{"compound": "CaRh3Ga2", "space_group": "P6/mmm", "system": "neutral H interstitial, 36-atom cell, from the pure elements", "method": "LDA", "remark": "doubtful: it includes the strain energy of another functional's geometry", "formation energy [eV]": -1.04}
{"compound": "Sr4Ca6PdIr3", "space_group": "P1", "method": "PBEsol", "formation energy [eV per atom]": -0.25}
{"compound": "LaNiRhSi2", "space_group": "I-4m2", "method": "MACE-MPA-0 (machine-learned potential)", "bulk modulus [GPa]": 109}
{"compound": "Zr4SeS", "space_group": "C2/m", "method": "r2SCAN", "formation energy [eV per atom]": -1.13}
{"compound": "Pb3SSeTe", "space_group": "P2_1/m", "method": "HSE06", "formation energy [eV per atom]": -0.49}
{"compound": "AsCo2Te2", "space_group": "P6_3/mmc", "system": "freestanding sheet, number of layers: 1", "method": "HSE06+D3(BJ)", "remark": "doubtful", "work function [eV]": 5.02}
{"compound": "Cs2PbS4Zn2(0 1 0) surface", "space_group": "C2/m", "system": "slab thickness = 8.1 Å", "method": "SG4", "calculated band gap [eV]": 1.82}
{"compound": "paramelaconite (Cu4O3)", "system": "Cl_{O} (site 1 of 2), on 1 of 12 sublattice sites", "method": "HSE06", "remark": "doubtful: it includes the strain energy of another functional's geometry", "substitution energy [eV]": 3.29}
{"compound": "Cd4Hg4S7Te", "space_group": "P1", "method": "PBEsol", "volume [Å³ per atom]": 26.2}
{"compound": "SrAgBiSe3", "space_group": "P21/m", "system": "(010) surface, 10.4 Å film", "method": "HLE17", "electron affinity [eV]": 4.75}
{"compound": "Cs3F3MoO3", "space_group": "R3", "method": "PBEsol", "calculated widest gap near the Fermi level [eV]": 4.056, "calculated gap between filled and empty levels [eV]": 4.056}
{"compound": "MoRu3Si2", "space_group": "P4/mmm", "system": "(101) surface, 11.0 Å film", "method": "r²SCAN+rVV10", "work function [eV]": 4.42}
{"compound": "zircon LuO4V(1 0 0) surface", "system": "slab thickness = 7.0 Å", "experiment": "bulk LuO4V (I41/amd): band gap 3.79 eV (normal-incidence reflectance maximum)", "method": "HSE06", "calculated smallest direct gap [eV]": 4.954}
{"compound": "Pd12CuSn3", "space_group": "P4/mmm", "system": "neutral Cu-on-Sn antisite (site 2 of 2), 32-atom cell, from the pure elements", "method": "PBEsol", "formation energy [eV]": 2.04}
{"compound": "BiNb3", "space_group": "Pm-3n", "method": "PET-MAD-S 1.6 (machine-learned potential)", "volume [Å³ per atom]": 19.1}
{"compound": "Ta3VFe4P4", "space_group": "Pm", "method": "optB86b-vdW", "remark": "doubtful: it includes the strain energy of another functional's geometry", "formation energy [eV per atom]": -0.87}
{"compound": "Al2InP3(0 1 0) surface", "space_group": "Cc", "system": "slab thickness = 5.9 Å", "method": "N12", "remark": "doubtful: it includes the strain energy of another functional's geometry", "surface energy [J/m²]": 0.82}
{"compound": "BaHNSr", "space_group": "Cm", "method": "LDA (VWN)", "remark": "doubtful: it includes the strain energy of another functional's geometry", "energy of mixing from Ba2NH and Sr2NH in the P-3m1 structure [meV/atom]": 4.253}
{"compound": "Co5Fe3", "space_group": "P3m1", "system": "Au_{Co} (site 1 of 5), with 20% gold", "method": "AM05", "remark": "doubtful", "net spin moment of the cell [μB]": 14.43}
{"compound": "MoNb2Si8W", "space_group": "Cmm2", "method": "r2SCAN", "density of states within about 0.4 eV of the Fermi level [states/eV per atom]": 0.247}
{"compound": "Ga3In5S3Se5", "space_group": "P3m1", "system": "Hg_{Ga} (site 2 of 3), with 16.7% mercury", "method": "BEEF-vdW", "calculated gap between filled and empty levels [eV]": 0.000}
{"compound": "Rh2V3(1 1 0) surface", "space_group": "I4/mmm", "system": "slab thickness = 8.3 Å", "method": "HSE06", "density of states within about 0.2 eV of the Fermi level [states/eV per atom]": 0.918}
{"compound": "HfPtSe8Sn2", "space_group": "Cm", "system": "freestanding sheet, 2 ML", "method": "rev-vdW-DF2", "electron affinity [eV]": 5.34}
{"compound": "TaW3SSe7", "space_group": "P3m1", "system": "neutral Se vacancy (site 6 of 7), 36-atom cell", "method": "HSE06", "density of states within about 0.4 eV of the Fermi level [states/eV per atom]": 0.169}